| Crystal | Symmetry | Case | lab value | Functional | Average volume per atom [Å3/atom] |
|---|---|---|---|---|---|
| In2Al4NSb5 | P3m1 | at 1.5 GPa | - | LDA | 26.4 |
| LiTaO3 | R-3c | - | LiTaO3 (R3c): volume = 10.56 Å³/atom (diffraction) | PBE | 10.9 |
| LaYPt4Si4 | Cmmm | -1% uniaxial strain along [100] | - | PET-OMAD-S (machine-learned potential) | 17.9 |
| Cd4SSe3 | Pmmm, no. 47 | - | - | PET-MAD-S 1.6 (machine-learned potential) | 22.2 |
| Ta2NbN3 | R32, no. 155 | -0.8% biaxial strain in the (10-10) plane | - | PBEsol | 10.6 |
| WMoS3Te | P3m1, no. 156 | +3% biaxial strain in the (0001) plane | - | PBE+D3(BJ) | 19.8 |
| Ge6SeTe5 | Cm, no. 8 | +1% biaxial strain in the (001) plane | - | PBEsol | 25.7 |
| HfSSe | P-3m1, no. 164 | P-3m1 order with 38% unlike pairs | - | MACE-MPA-0+D3(BJ) (machine-learned potential) | 22.7 |
| W4SeS7 | Cm | -3% biaxial strain in the (100) plane | - | r2SCAN+D3(BJ) | 17.4 |
| Ag4VO4 | I-4, no. 82 | +0.5% biaxial strain in the (100) plane | - | PBEsol | 14.4 |
| delta′-Ti2N | I41/amd | -0.75% biaxial strain in the (001) plane | unstrained Ti2N (I41/amd): volume = 12.58 Å³/atom (diffraction) | PET-OMat-S (machine-learned potential) | 12.6 |
| Ga7P3Sb4 | R3m, no. 160 | - | - | PW91 | 26.4 |